First-principles data

Compound; Symmetry; Case; Method; Remark; Atomic volume [Å^3/atom]; expt.
AlIn3NP2As; Pm, monoclinic; -; r²SCAN; -; 22; -
lonsdaleite-type tin; -; -; BLYP; -; 40; Sn (I41/amd): volume 27.05 Å³/atom (diffraction)
Ni2AuGa; P4/mmm, tetragonal; +1.2% isotropic strain within the (001) plane; r2SCAN+rVV10; -; 13; -
BaCdGe; P6_3/mmc, hexagonal; -; LDA; -; 28; volume 29.99 Å³/atom (diffraction)
iodyl fluoride (IO2F); Cc, monoclinic; +1% isotropic strain within the (010) plane; PBEsol+D3(BJ); doubtful: this method may have relaxed the cell to another structure than the given one; 14; -
fluorite calcium fluoride; -; -; BEEF-vdW; -; 14; volume 13.58 Å³/atom (diffraction)
BeZnPb2As4; I-4, tetragonal; -; BEEF-vdW; -; 26; -
Ba2LuPO6; Fm-3m, cubic; -; r²SCAN; -; 13; -
AgAuSn8; C222; -2% biaxial strain in the (100) plane; PBEsol; -; 24; -
TaAuNi2; I4/mmm, tetragonal; -; MACE-MPA-0 (machine-learned potential); -; 14; -
Ga5As2Sb3; R3m, rhombohedral; -; PBEsol; -; 26; -
VRu2Si; Fm-3m; at 5 GPa; PBEsol; not the ground state; 12; -
AuGaSe2; I-42d, tetragonal; -; MS-PBEl; -; 25; -
MgHgBeS3; Imm2; -; LDA; -; 20; -
TaNbWMo; I4/mmm, tetragonal; -0.5% isotropic strain within the (001) plane; r2SCAN+SOC; -; 17; -
LiBSe2; I-42d, tetragonal; at 1.5 GPa; PBEsol; -; 17; -
CdCo3O4; P-4m2; -; HSE06; not the ground state; 13; -
Pb7Sn3; C2/m, monoclinic; -; HSE06; -; 30; -
IrAg7; Fm-3m, cubic; +3% isotropic strain within the (001) plane; LDA; -; 16; -
Mo3GeSi2; P4/mmm; -; PET-MAD-S 1.6 (machine-learned potential); -; 14; -
HfSeTe; P3m1, trigonal; at 1.5 GPa; rVV10; -; 27; -
WMoGe4; C2/m; -; r²SCAN; -; 15; -
AlBN2; P3m1, trigonal; at 4 GPa; PBEsol+D3; -; 8; -
β-cristobalite silica; I-42d, tetragonal; +2% uniaxial deformation along [100]; mBEEF; -; 16; unstrained SiO2 (P3121): volume 12.58 Å³/atom (diffraction)